DFT results

compound, symmetry, system, theory, result, expt.
hexagonal VB2, -, -, DFT (PBE), average volume per atom 7.9 Å^3/atom, volume 7.82 Å³/atom (diffraction)
TiWC2, #25, -, DFT (PBE), computed band gap 0.00 eV, -
GaInO3 II, -, 9 GPa, HSE06@PBE, computed band gap 3.52 eV, "GaInO3 (β-Ga2O3 type, C2/m) at ambient pressure: band gap 3.3 eV (approximate)"
HfZr2N3, #164, -, DFT (PBEsol), average volume per atom 11.7 Å^3/atom, -
PtS, P42/mmc, -, DFT (PBE), average volume per atom 19.1 Å^3/atom, volume 18.36 Å³/atom (diffraction)
Hf2Au, I4/mmm, "+2.4% biaxial strain in the (001) plane, other dimensions held", DFT (PBEsol), "electronic DOS in a window of about ±0.2 eV centered on the Fermi energy 0.396 states/eV per atom; average electron speed at the Fermi level 4.432 10⁵ m/s; Drude plasma energy ħω_p averaged over directions 3.491 eV; ab-plane unscreened plasma frequency 3.666 eV; intraband plasma frequency ω_p (E ∥ c) 3.112 eV; product of resistivity and electron mean free path, averaged over directions 21.09 10⁻¹⁶ Ω m²", -
body-centered cubic Li, -, b.c.c. input cell, DFT (PBEsol), λ_ep 0.456; electron MFP at 300 K 11.48 nm, "Li (phase not stated): electron–phonon coupling constant 0.25 (point-contact (transport-like) lambda, free-electron model, point-contact spectroscopy)"
Zn3CdO4, #8, -, WC, computed smallest valence-to-conduction band gap at the same k-point 0.391 eV, "Zn3CdO4 (alloy, P63mc): band gap 2.46 eV (film, near-band-edge luminescence)"